Computed values

Mo₃AlC₂ MAX phase | SOGGA | average volume per atom: 12 Å^3/atom
B2 cadmium(II) oxide, under 6 GPa pressure | PBEsol | average DOS within approximately ±0.2 eV of the Fermi level: 0.270 states/eV per atom | average electron speed at the Fermi level: 1.604 10⁵ m/s
D022 VPt₃ (#139), biaxially strained by +2.4% in the (001) plane | r²SCAN | net magnetic moment μ: 0.3 Bohr magnetons per atom; vs experimental value: unstrained VPt3 (I4/mmm): saturation moment per atom = 0.025 μB (4.2 K, high-field magnetization to 150 kOe)
CeRu2BP (Cmcm) | PBEsol | density ρ: 8.482 g/cm3 | mean nearest-neighbor separation: 2.184 angstrom | unit cell dimension a: 3.896 angstrom | b: 10.98 angstrom | cell parameter along the c axis: 7.030 angstrom | mean distance d_avg of the 4 nearest atoms from the Ce site: 2.685 angstrom
MgPb₃TeS₂Se (#1), under 0.5 GPa pressure | r²SCAN | average volume per atom: 27 Å^3/atom
V5Mn4Cu (P4/mmm), on the lattice of Ti5Mn4Cu | SOGGA | average DOS within approximately ±0.2 eV of the Fermi level: 0.675 states/eV per atom
TiVB₂ (#38) | TM | average DOS within approximately ±0.2 eV of the Fermi level: 0.462 states/eV per atom | average electron speed at the Fermi level: 3.734 10⁵ m/s
Mg₂V₂O₇ (magnesium pyrovanadate) (#2), biaxially strained by +3% in the (001) plane | PBEsol | calculated energy band gap: 2.8 eV
LaFBr₂ (#160) | LDA | calculated energy band gap: 3.5 eV
SrIr₂O₆ (#162) | HSE06 | average DOS within approximately ±0.2 eV of the Fermi level: 0.111 states/eV per atom | spin polarisation of the electronic states near the Fermi level: -100 % | maximum atom-resolved spin moment: 1.102 μ_B
C₁₅H₁₀O₂ (#2), under 3 GPa pressure | HSE06+D3 | maximum distance from C to its first-shell neighbors: 1.472 angstrom | volume change: -14.34 %
Pt2PSb2Cl (P21) | PBEsol | average volume per atom: 20 Å^3/atom
Cd3Mg3S2Se4 (P3m1) | M11 | calculated energy band gap: 6.8 eV
ScCuAl₄Ge₂ (#166), sheared by +1.2% between the [0001] and [112̄0] axes | PBEsol | calculated energy band gap: 0.0 eV
Ag₂C₂N₂SeS (#6) | HSE06 | calculated energy band gap: 3.1 eV
NaLi₂WF₆ (#148) | SevenNet-l3i5 (machine-learned potential) | B_0: 40 GPa
Pd₂Ag₂Sn₃ (#38) | PET-OMat-S (machine-learned potential) | frequency of the lowest Γ-point optical mode (negative values denote imaginary frequencies): 23.67 cm⁻¹
TaNi₆As (#123) | r²SCAN | E_form: -0.2 eV per atom
Si₃Ge₅O₁₆ (#1), under 3 GPa pressure | rigid-ion Morse (force field) | average volume per atom: 13 Å^3/atom
CaAg6Pb2 (P4/mmm) | HSEsol+SOC | calculated energy band gap: 0.0 eV
Ni₃Co₄Ga (#123) | MACE-MPA-0 (machine-learned potential) | elastic tensor component C44: 115.7 GPa | ν_VRH: 0.305 | longitudinal sound velocity v_l (polycrystalline): 5.844 km s⁻¹ | polycrystalline shear wave velocity: 3.097 km s⁻¹ | Debye temperature (elastic): 459.6 K
scheelite-type calcium molybdate, biaxially strained by +1.6% in the (100) plane | BEEF-vdW | calculated E_g^dir: 3.382 eV; vs experimental value: unstrained CaMoO4 (I41/a): band gap = 3.87 eV (powder, optical band gap)
MnHfSb₂ (#164) | HSE06 | elastic tensor component C13: 43.96 GPa | elastic tensor component C33: 106.3 GPa | elastic tensor component C44: 58.81 GPa | maximum atom-resolved spin moment: 4.474 μ_B | ν_VRH: 0.246 | longitudinal sound velocity v_l (polycrystalline): 3.754 km s⁻¹
C₈H₄As₂ (#14), under 1.5 GPa pressure | rVV10 | maximum distance from As to its first-shell neighbors: 1.728 angstrom | volume change: -10.70 %
Na₃CaYTe₄ (#215) | PBE0@PBE | calculated energy band gap: 3.9 eV
CsLaSeTe (#160) | HSEsol | calculated energy band gap: 2.3 eV
NbSnPtS₆ (#156), under 2 GPa pressure | r²SCAN+rVV10 | unit cell dimension a: 3.514 angstrom | cell parameter along the c axis: 16.46 angstrom | density ρ: 5.652 g/cm3 | mean nearest-neighbor separation: 2.468 angstrom | minimum first-shell distance around S: 2.377 angstrom | maximum distance from S to its first-shell neighbors: 2.529 angstrom
FeRu₂ (#139) | PET-OMat-S (machine-learned potential) | average volume per atom: 13 Å^3/atom
PtAlNi (#156) | AM05 (remark: doubtful: it includes the strain energy of another functional's geometry) | E_form: -0.4 eV per atom
BaSc₂Al₂O₇ (#176), under 4.5 GPa pressure | HSE06 | elastic tensor component C33: 297.5 GPa | elastic tensor component C44: 67.84 GPa | ν_VRH: 0.302 | longitudinal sound velocity v_l (polycrystalline): 7.862 km s⁻¹ | polycrystalline shear wave velocity: 4.184 km s⁻¹ | Debye temperature (elastic): 591.8 K
layered lithium chromium oxide (#166), alternating spin-up and spin-down (112̄0) planes | r²SCAN | maximum atom-resolved spin moment: 2.775 μ_B; vs experimental value: LiCrO2 (R-3m): ordered moment = 2.68 μB (for Cr, neutron diffraction)
Ta2Zn (Fmmm), -1% uniaxial strain along [010] | SCAN | calculated energy band gap: 0.0 eV